Computed values

Compound, Space group, Case, Method, Remark, Result, experiment
FePdAl2, P4/mmm, -, MACE-MPA-0 (machine-learned potential), -, ΔEf -0.64 eV atom⁻¹, -
BaYF5, P4/mmm, -, r²SCAN, -, static k value 11.9, -
Ti2MoZn, Fm-3m, -, GGA-PBEsol, -, volume 15.1 Å³/atom, -
trigonal MgYAu₂Hg₂, "P3̄m1, trigonal", -, r²SCAN+D3(BJ)-ATM+SOC, -, ΔEf -0.56 eV atom⁻¹, -
BaCrF6, R-3, -, MS-B86bl, -, total magnetic moment per atom 0.25 μ_B/atom, -
monoclinic Pt₂Cu₂AsPS₄, "Cm, monoclinic", -, HISS, -, formation energy referenced to the Cmc21 phases of PtCuPS₂ and PtCuAsS₂ 4.810 meV per atom, -
NiAs-type BaO, -, -2.4% uniaxial deformation along [11̄00], r²SCAN, -, cell length a 3.732 Å; lattice constant c 6.630 Å; density ρ 6.249 g/cm3; average nearest-neighbor distance 2.703 Å; minimum distance from Ba to its nearest neighbors 2.703 Å; largest Ba–ligand distance in the first coordination shell 2.751 Å, unstrained BaO (Fm-3m): density = 5.992 g/cm³
Cs3KLi2P2, Pm, +3.38% shear strain between [001] and [010], GGA-PBEsol, without LO-TO splitting, ω_max(Γ) 509 cm-1, -
L12 Fe3Pt, Pm-3m, +1.2% biaxial strain in the (110) plane, MACE-MPA-0 (machine-learned potential), -, volume 13.3 Å³/atom, unstrained Fe3Pt (Pm-3m): volume = 14.49 Å³/atom (diffraction)
tetragonal ordered Ge₀.₅Si₀.₅O₂, "I4₁md, tetragonal", +1% uniaxial deformation along [110], evGW@r²SCAN, -, calculated minimum vertical band gap 6.680 eV, -
hexagonal IrGa, "P6₃/mmc, hexagonal", -, rSCAN, -, volume 15.7 Å³/atom, IrGa (Pm-3m): volume = 13.55 Å³/atom (diffraction)
tetragonal Ti₂MoAl, "P4/mmm, tetragonal", -, GGA-PBEsol, -, orientationally averaged ρλ figure of merit 11.81 10⁻¹⁶ Ω m²; resistivity–mean free path product in the basal plane 10.47 10⁻¹⁶ Ω m²; ρ0λ along c 15.90 10⁻¹⁶ Ω m²; νH 0.314; longitudinal sound speed in the polycrystalline material 6.280 km/s; aggregate shear-wave velocity VS 3.270 km/s, -
triclinic RbLi₂InBr₅Cl, "P1, triclinic", P = 1 GPa, GGA-PBEsol, -, volume 29.2 Å³/atom, -
orthorhombic HfMoZrCN₂, "Cmcm, orthorhombic", P = 16 GPa, MACE-MPA-0 (machine-learned potential), -, volume 11.0 Å³/atom, -
L12 PtPd₃, "Pm3̄m, cubic", "biaxial ε∥ = -2%, (001) plane", LDA, doubtful, average band velocity magnitude at EF 2.573 10⁵ m/s, -
tetragonal Ag₂CdI₄, "I4̄2m, tetragonal", "biaxial ε∥ = +2.4%, (100) plane", vdW-DF-cx, -, E_strain 1.782 meV per atom; mean biaxial stress (tension positive) 0.320 GPa, -
rhombohedral KNaBa₂Br₆, "R3, rhombohedral", "biaxial ε∥ = -1.5%, (0001) plane", HISS, -, calculated minimum vertical band gap 6.276 eV, -
rhombohedral Ra₂AsI, "R3̄m, rhombohedral", -3% uniaxial deformation along [112̄0], rev-vdW-DF2, -, E_strain 3.917 meV per atom; stress along the uniaxial loading direction (positive for tension) -0.910 GPa, -
orthorhombic LaY₃C₈, "Immm, orthorhombic", -, TPSS, doubtful: it includes the strain energy of another functional's geometry, ΔEf -0.41 eV atom⁻¹, -
monoclinic ScAlNb₂O₈, "P2, monoclinic", -, DD-r²SCANH, -, calculated band gap 5.27 eV, -
tetragonal Ti₅Ir, "P4/mmm, tetragonal", -, PET-OMat-S (machine-learned potential), -, B0 124 GPa, -
cubic ordered In₀.₇₅Al₀.₂₅N, "P4̄3m, cubic", "biaxial ε∥ = -1%, (001) plane", r²SCAN+rVV10, -, E_strain 1.621 meV per atom; mean biaxial stress (tension positive) -1.771 GPa, -
monoclinic Sr₆SeTe₅, "C2/m, monoclinic", -, HSE, -, volume 36.4 Å³/atom, -
tetragonal HfZrMoRh, "P4mm, tetragonal", -, LDA, -, volume 17.0 Å³/atom, -
rhombohedral Cu₂ZrCl₆, "R3̄, rhombohedral", -, rVV10, doubtful, average electron effective mass 1.86 mₑ, -
monoclinic Ca₄Cu₃AuGa₂, "Cm, monoclinic", "biaxial ε∥ = +1%, (001) plane", GGA-PBEsol, -, volume 20.9 Å³/atom, -
orthorhombic ZnPt₂In, "Pmm2, orthorhombic", -, HSE, -, lowest optical phonon frequency at Γ (imaginary shown as negative) 36.65 cm-1, -
orthorhombic PtCu₃, "Cmmm, orthorhombic", using the PtPd₃ cell parameters, LDA, -, density of states N(E) averaged over approximately EF ± 0.2 eV 0.428 states/eV per atom; average band velocity magnitude at EF 5.993 10⁵ m/s, -
hexagonal LaCuIn, "P6₃/mmc, hexagonal", -, AM05, -, ΔEf -0.32 eV atom⁻¹, -
rhombohedral Ti₂AuC, "R3m, rhombohedral", -, r²SCAN, -, density of states N(E) averaged over approximately EF ± 0.2 eV 0.975 states/eV per atom; average band velocity magnitude at EF 1.763 10⁵ m/s; directionally averaged bare plasma frequency 3.228 eV; basal-plane Drude plasma energy ħω_p 3.494 eV; c-axis unscreened plasma energy 2.616 eV; orientationally averaged ρλ figure of merit 10.96 10⁻¹⁶ Ω m², -
Ti4GaB2S, P-6m2, -, r²SCAN, -, ΔEf -0.86 eV atom⁻¹, -
chalcopyrite ZnSiSb₂, -, -, HSE, -, calculated minimum vertical band gap 1.291 eV, -